Calculated properties

With revTPSS, we obtain for Fe2CoNiB4 (Pm, No. 6) a density of states within about 0.4 eV of the Fermi level of 0.512 states/eV per atom, a spin polarisation near the Fermi level of -34.02 % and a largest spin moment on one atom of 0.913 μB.

Calculations on marcasite-type FeSe2 (Pnnm, No. 58) (+1.2% [010] uniaxial strain) with DFT (PBE) (remark: doubtful) yield an energy relative to the unstrained cell of 1.966 meV/atom and a uniaxial stress, positive in tension of 3.110 GPa.

With DFT (PBE), we obtain for Lu3Mn6Sb2 (Im-3m, No. 229) a largest spin moment on one atom of 2.930 μB.

With DFT (PBE), we obtain for HfFe6Ge6-type LuMn6Sn6 (+1% isotropic strain within the (0001) plane) a lattice constant a of 5.484 Å, a lattice constant c of 8.907 Å, a density of 8.709 g/cm³, a mean distance to the nearest neighbour of 2.761 Å, a shortest distance from Lu to its first shell of neighbours of 2.964 Å and a longest distance from Lu to its first shell of neighbours of 3.522 Å. In experiments on unstrained LuMn6Sn6 (P6/mmm), a = 5.508, c = 8.989 Å (powder X-ray diffraction).

With AM05, we obtain for GeSi5N8 (Pm, No. 6) a hole mass (harmonic mean over directions) of 1.041 m_e.

With DFT (PBEsol), we obtain for CdMg3S3Te (P3m1, No. 156) (-1% isotropic strain within the (0001) plane) a hole mass (harmonic mean over directions) of 0.436 m_e, an energy relative to the unstrained cell of 1.415 meV/atom and a mean in-plane stress, positive in tension of -0.845 GPa.

Calculations on Bi2FeAlO6 (R3, No. 146) (+1% [0001] uniaxial strain) with PW91 yield a net magnetic moment of 0.50 μB per atom.

With MACE-MPA-0 (machine-learned potential), we obtain for ErCuNiSi2 (I-4m2, No. 119) a shear modulus (Hill average) of 66.98 GPa, a Young's modulus (Hill average) of 170.3 GPa, an elastic constant C11 of 202.3 GPa, an elastic constant C12 of 60.28 GPa, an elastic constant C13 of 97.09 GPa and an elastic constant C33 of 208.0 GPa.

Calculations on Ga2AlPAs2 (Imm2) (+0.5% biaxial strain in the (001) plane) with DFT (PBE) yield a hole mass (harmonic mean over directions) of 0.175 m_e, an energy relative to the unstrained cell of 0.355 meV/atom and a mean in-plane stress, positive in tension of 0.567 GPa.

Calculations on SnGe3 (P63mc) with PET-OMat-S (machine-learned potential) yield a volume of 27.1 Å³ per atom.

With DFT (r2SCAN), we obtain for CsVO2F2 (Pnma) a largest spin moment on one atom of 0.000 μB.

With HSE06@PBE, we obtain for Cd4S2TeSe (P-4m2) a calculated band gap of 1.22 eV.

Calculations on BVO4 (I-4) (at 6 GPa) with PET-OMat-S (machine-learned potential) yield a volume of 11.8 Å³ per atom.

With MS2, we obtain for rhombohedral Sb (remark: doubtful) a density of states within about 0.2 eV of the Fermi level of 0.092 states/eV per atom.

Calculations on BaSrHfZrO6 (F-43m, No. 216) (+2% isotropic strain within the (001) plane) with DFT (r2SCAN) yield an energy relative to the unstrained cell of 12.59 meV/atom and a mean in-plane stress, positive in tension of 6.985 GPa.

With DFT (LDA), we obtain for Ga3AlAs4 (Cm, No. 8) (-3% isotropic strain within the (010) plane) a lattice constant a of 14.33 Å, a lattice constant b of 4.065 Å, a lattice constant c of 6.664 Å, a density of 5.176 g/cm³, a mean distance to the nearest neighbour of 2.396 Å and a shortest distance from Ga to its first shell of neighbours of 2.397 Å.